At the r²SCAN+rVV10 level, K2PbCl4 in Pbam shows a mean atomic volume of 30.5 Å^3/atom.

According to r2SCAN, TaFeP in #62 has a mean atomic volume of 12.4 Å^3/atom.

According to r²SCAN+rVV10, carbon disulphide (CS2) in #64 has a mean atomic volume of 25.2 Å^3/atom.

At the r²SCAN+rVV10 level, AgAlTeS in #9 shows a mean atomic volume of 25.2 Å^3/atom.

According to r2SCAN, Y2ScRu in Pnma has a mean atomic volume of 25.1 Å^3/atom.

According to r2SCAN, Ta16C8SbAs7 in #187 has a mean atomic volume of 14.4 Å^3/atom.

According to r2SCAN, Mn4Co11Ge5 in #166 has a mean atomic volume of 11.5 Å^3/atom.

At the r²SCAN+rVV10 level, Hg2NpO4 in #14 shows a mean atomic volume of 17.0 Å^3/atom.

At the r2SCAN level, Mg5Al2 in #72 shows a mean atomic volume of 21.2 Å^3/atom.

At the r²SCAN+U level, CaFeP2O7 in P-1 shows a mean atomic volume of 11.6 Å^3/atom.

According to r2SCAN, Rh5Si3 in #55 has a mean atomic volume of 13.2 Å^3/atom.

At the B3LYP level, tetragonal silicon disulfide in #122 shows a mean atomic volume of 23.9 Å^3/atom. As measured, it has a volume of 21.34 Å³/atom (diffraction).

According to r2SCAN, Sc2TiPt3 in #71 has a mean atomic volume of 17.6 Å^3/atom.

According to r²SCAN+rVV10, Ag2Pt3IrSe8 in #166 has a mean atomic volume of 21.7 Å^3/atom.

According to HSE06, GaGeSe in #166 has a mean atomic volume of 26.0 Å^3/atom.

At the r2SCAN level, YFeSi2 in #63 shows a mean atomic volume of 16.8 Å^3/atom.

At the r²SCAN0 level, BaTe2O6 in #63 shows a mean atomic volume of 14.4 Å^3/atom.

According to r2SCAN, In7Te10 in #155 has a mean atomic volume of 38.0 Å^3/atom. When it is measured, the volume is 35.52 Å³/atom (diffraction).

At the r2SCAN level, Zr27SbTe26 in P-6m2 (no spin) shows a mean atomic volume of 24.3 Å^3/atom.

At the r2SCAN level, spinel cadmium indium selenide in #227 shows a mean atomic volume of 26.7 Å^3/atom.

At the rev-vdW-DF2 level, BiSe2 in C2/m shows a mean atomic volume of 27.8 Å^3/atom.

According to r2SCAN, TaFeB3 in #63 has a mean atomic volume of 8.8 Å^3/atom.

At the r2SCAN level, Ag7Cu(P2O7)4 in #5 shows a mean atomic volume of 12.4 Å^3/atom.

At the r2SCAN level, Co3Al2B2 in #65 (non-spin-polarized) shows a mean atomic volume of 9.6 Å^3/atom.